According to r2SCAN+rVV10, TlGeVCl6 (space group P312, #149) has a largest spin moment on one atom of 1.871 μB.

In experiments on LiLa2RuO6 (P21/c), the ordered moment is 2.2 μB (for Ru, give or take 0.2, by neutron diffraction). According to optB88-vdW, LiLa2RuO6 (space group C2/m) (remark: not the ground state) has a largest spin moment on one atom of 1.800 μB.

At the r2SCAN+rVV10 level, BaY2NiO5 (100) (space group Immm, #71) (slab thickness = 7.5 Å) (remark: not the ground state) shows a largest spin moment on one atom of 1.626 μB.

At the r2SCAN+D3(BJ)-ATM level, CaCuW2O8 (space group P-1, #2) shows a largest spin moment on one atom of 0.684 μB.

At the DFT (PBEsol) level, the (001) facet of cesium plutonyl chloride (Cs2PuO2Cl4) (space group C2/m, #12) (slab thickness = 5.9 Å) (remark: doubtful: the run may have ended in a false, metastable or unconverged electronic or spin state) shows a largest spin moment on one atom of 1.668 μB.

According to r2SCAN meta-GGA, RaCuB2O5 (space group C2) has a largest spin moment on one atom of 0.678 μB.

According to DFT (PBEsol), Sn on the vanadium site in γ-vanadium dihydride (1-in-16 replacement) (remark: doubtful: the result may have an error that comes from the set-up or the analysis) has a largest spin moment on one atom of 0.235 μB.

When Mn3WO6 (R3) is measured, the ordered moment is 4.2 μB (Ni3TeO6-type, for Mn, 5 K, neutron powder diffraction). At the r2SCAN+rVV10 level, Mn3WO6 (space group R3) shows a largest spin moment on one atom of 4.313 μB.

At the DFT-LDA level, CrIr2Rh (100) (space group I4/mmm, #139) (slab thickness = 3.8 Å) (remark: doubtful) shows a largest spin moment on one atom of 0.003 μB.

According to r2SCAN meta-GGA, Y2MnSnO6 (space group R3, #146) has a largest spin moment on one atom of 4.127 μB.

At the N12 level, CoMn2TiO6 (space group R3) shows a largest spin moment on one atom of 2.999 μB.

At the r2SCAN meta-GGA level, YFeF6 (110) (space group Fm-3m, #225) (slab thickness = 8.7 Å) shows a largest spin moment on one atom of 4.051 μB.